Computed values

rVV10 predicts that Ga2P2Se3Te3 (P2/m) has a volume per atom of 24.9 Å3/atom. PET-MAD-S 1.6 (machine-learned potential) predicts that rhombohedral Pb<sub>3</sub>CdTe<sub>4</sub> (R-3m) (biaxial ε<sub>∥</sub> = +1.2%, (0001) plane) has a volume per atom of 33.6 Å3/atom. HSE06+D3(BJ) gives tetragonal V<sub>5</sub>Te<sub>2</sub> (I4/mmm) a volume per atom of 15.8 Å3/atom. DFT (PBEsol) gives hexagonal Hg<sub>2</sub>NI (P6<sub>3</sub>/mmc) a volume per atom of 27.8 Å3/atom. hybrid DFT (HSE06) predicts that tetragonal PbSnMgSe<sub>3</sub> (I4mm) has a volume per atom of 26.4 Å3/atom. MACE-MPA-0 (machine-learned potential) predicts that tetragonal CaSrZr<sub>2</sub>O<sub>6</sub> (I-42m) (under 4 GPa) has a volume per atom of 13.7 Å3/atom. DFT (PBEsol) predicts that δ-TiH<sub>2</sub> (Fm-3m) (uniaxial [110] strain of +1%) has a volume per atom of 6.9 Å3/atom. In experiments on unstrained TiH2 (Fm-3m), the volume is 7.25 Å³/atom (diffraction). DFT (r2SCAN) gives CdV2O4 (Cmcm) (remark: not the ground state; doubtful: it relaxed to a cell whose proportions differ from the given one's by over 8%) a volume per atom of 10.5 Å3/atom. Experimentally, CdV2O4 (Fd-3m) has a volume of 11.74 Å³/atom (diffraction). DFT (PBEsol) predicts that orthorhombic TaTiCo<sub>6</sub> (Pmm2) (biaxial ε<sub>∥</sub> = +2%, (001) plane) has a volume per atom of 11.7 Å3/atom. TM predicts that hcp Fe (uniaxial [1-100] strain of +1%) has a volume per atom of 9.9 Å3/atom. Experiment gives unstrained Fe (Im-3m) a volume of 11.77 Å³/atom (300 K, diffraction). hybrid DFT (HSE06) gives Sc3Co2Zn (P4/mmm) (spins alternating (110) planes) (remark: doubtful) a volume per atom of 17.6 Å3/atom. DFT (PBEsol) gives Fe6SSeTe (Cm) a volume per atom of 14.5 Å3/atom. PET-OMat-S (machine-learned potential) predicts that trigonal PtNi<sub>3</sub>Cu<sub>2</sub> (P-3m1) has a volume per atom of 12.0 Å3/atom. rev-vdW-DF2 gives monoclinic TiPtSn<sub>2</sub>S<sub>8</sub> (P2/m) a volume per atom of 21.2 Å3/atom. DFT (PBEsol) predicts that orthorhombic In<sub>4</sub>NP<sub>2</sub>Sb (Pmm2) has a volume per atom of 24.5 Å3/atom. hybrid DFT (HSE06) predicts that Zr3GeAs (Cmcm) has a volume per atom of 21.0 Å3/atom.